{"formula": "hexagonal zinc carbodiimide", "sg": "No. 194", "xc": "PBEsol", "shear modulus (Hill average) [GPa]": 28.50, "Young's modulus (Hill average) [GPa]": 79.40, "elastic constant C11 [GPa]": 157.2, "elastic constant C12 [GPa]": 71.59, "elastic constant C13 [GPa]": 86.97}
{"formula": "orthorhombic ordered ZrIn₀.₅Al₀.₂₅Ga₀.₂₅", "sg": "No. 65", "case": "under biaxial strain of +1% in the (001) plane", "xc": "optB88-vdW", "density of states within about 0.4 eV of the Fermi level [states/eV per atom]": 0.695}
{"formula": "trigonal BaRhO₆I", "sg": "No. 149", "case": "at 5 GPa", "xc": "r²SCAN", "remark": "doubtful: two programs disagree under PBEsol", "calculated band gap [eV]": 2.20}
{"formula": "hexagonal YbPt₅", "sg": "No. 191", "xc": "r²SCAN", "density [g/cm³]": 17.74, "mean distance to the nearest neighbour [Å]": 2.734, "lattice constant a [Å]": 5.317, "lattice constant c [Å]": 4.391, "mean distance from the Yb site to its 6 nearest neighbours [Å]": 3.070}
{"formula": "SiGeS4", "sg": "P2221", "xc": "PBEsol", "energy relative to the I-4 order [meV/atom]": 3.212}
{"formula": "orthorhombic Na₂GeSSe₂", "sg": "No. 36", "xc": "PBEsol", "volume [Å³ per atom]": 27.3}
{"formula": "cubic KVCl₆", "sg": "No. 216", "xc": "SevenNet-0 (machine-learned potential)", "longitudinal speed of sound in a polycrystal [km/s]": 2.402, "transverse speed of sound in a polycrystal [km/s]": 1.070, "elastic Debye temperature [K]": 114.7}
{"formula": "orthorhombic Ag₂Cu₄Pt", "sg": "No. 44", "case": "uniaxial strain ε = +2.4% along [100]", "xc": "PET-OMAD-S (machine-learned potential)", "energy relative to the unstrained cell [meV/atom]": 2.248, "uniaxial stress, positive in tension [GPa]": 1.821}
{"formula": "rhombohedral Al₂B₂N₃As", "sg": "No. 160", "case": "at the lattice parameters of Ga₂B₂N₃As", "xc": "r²SCAN", "calculated band gap [eV]": 0.00}
{"formula": "trigonal YGeTaO₆", "sg": "No. 163", "xc": "r²SCAN", "volume [Å³ per atom]": 12.2}
{"formula": "Ba3GeO4", "sg": "P4/mmm", "xc": "MACE-MPA-0 (machine-learned potential)", "volume [Å³ per atom]": 20.0}
{"formula": "tetragonal Fe₆PtGe", "sg": "No. 123", "xc": "PBEsol", "density [g/cm³]": 10.48, "mean distance to the nearest neighbour [Å]": 2.515, "lattice constant a [Å]": 3.742, "mean distance from the Pt site to its 8 nearest neighbours [Å]": 2.565}
{"formula": "trigonal Cd₅ZnSSe₅", "sg": "No. 156", "xc": "PBEsol", "energy of formation [eV per atom]": -0.56}
{"formula": "orthorhombic FeGe₂SeTe₂", "sg": "No. 71", "xc": "optB88-vdW", "remark": "not the ground state", "calculated band gap [eV]": 0.00}
{"formula": "tetragonal Sc₂VPO₈", "sg": "No. 119", "measured": "ScV0.5P0.5O4 (alloy, I41/amd): band gap 3.46 eV (295 K, diffuse reflectance)", "xc": "r²SCAN", "calculated band gap [eV]": 3.17}
{"formula": "cubic ordered Mg₀.₅Zn₀.₅Al₂O₄", "sg": "No. 216", "case": "at 8 GPa", "xc": "r²SCAN", "volume [Å³ per atom]": 9.1}
{"formula": "hexagonal Mg₃La₃Pt₂Pd", "sg": "No. 189", "xc": "PBEsol+SOC", "calculated band gap [eV]": 0.00}
{"formula": "NaAlO2", "sg": "P63/mmc", "xc": "WC", "mean electron mass [electron masses]": 0.37}
{"formula": "tetragonal LaBi₂O₄I", "sg": "No. 123", "xc": "MACE-MPA-0 (machine-learned potential)", "elastic constant C44 [GPa]": 12.65, "Poisson's ratio (Hill average)": 0.325, "longitudinal speed of sound in a polycrystal [km/s]": 3.604, "transverse speed of sound in a polycrystal [km/s]": 1.835, "elastic Debye temperature [K]": 225.8}
{"formula": "AlSiSb", "sg": "P3m1", "case": "+3% biaxial strain in the (11-20) plane, other dimensions held", "xc": "r²SCAN", "mean distance to the nearest neighbour [Å]": 2.594, "shortest distance from Si to its first shell of neighbours [Å]": 2.529, "longest distance from Si to its first shell of neighbours [Å]": 2.668}
{"formula": "tetragonal zinc titanium nitride", "sg": "No. 122", "xc": "PBEsol", "elastic Debye temperature [K]": 501.4}
{"formula": "rhombohedral Bi₂S₂Se", "sg": "No. 166", "xc": "rMS-RPBEl", "remark": "doubtful: it includes the strain energy of another functional's geometry", "energy of formation [eV per atom]": -0.21}
{"formula": "trigonal FeCoIn", "sg": "No. 156", "xc": "WC", "remark": "doubtful: it includes the strain energy of another functional's geometry", "energy of formation [eV per atom]": 0.21}
{"formula": "trigonal TaMo₂Si₂C₅", "sg": "No. 156", "xc": "r²SCAN", "calculated band gap [eV]": 0.00}